First-principles data

| crystal | symmetry | system | functional | remark | result | expt. |
|---|---|---|---|---|---|---|
| Zr6CN3 | R3 | O substituting for N (site 3 of 3), 1 in 9 | DFT-r2SCAN | - | substitution energy -2.1 eV | - |
| HfTiN2 | P4/nmm, No. 129 | - | DFT-PBE | without LO-TO splitting | highest zone-center phonon frequency 612 cm-1 | - |
| GeSi5N8 | Pm, No. 6 | gallium dopant on a silicon site (site 4 of 5), site fraction 1/10 | PBE+D3 | doubtful: the moment doesn't fit the electron count, so bands are partly filled on this k-mesh | net spin moment of the cell 0.666 μB; largest spin moment on one atom 0.073 μB | - |
| dihafnium sulfide | P63/mmc, No. 194 | - | DFT-PBE | - | lattice constant a 3.386 Å; lattice constant c 11.81 Å; density 11.02 g/cm³; mean distance to the nearest neighbour 2.633 Å; shortest distance between two atoms 2.633 Å | a = 3.37, c = 11.79 Å (X-ray diffraction), density = 11 g/cm³ (x-ray) |
| TiHfCN | R3m, No. 160 | - | DFT-r2SCAN | - | formation energy -1.5 eV/atom | - |
| YSc2InAlN5 | Imm2, No. 44 | (010) surface plane, t_film = 4.6 Å | DFT-r2SCAN | - | computed smallest direct gap 1.568 eV | - |
| Ga3Te2Se | - | antimony dopant on a tellurium site (site 4 of 4) in a sheet, doped with 25% antimony | DFT-PBE | doubtful | work function 5.0 eV | - |
| Cd2HgTe3 | I-4m2 | (100) surface, 4.7 Å film | r2SCAN+D4 | - | computed band gap 1.7 eV | - |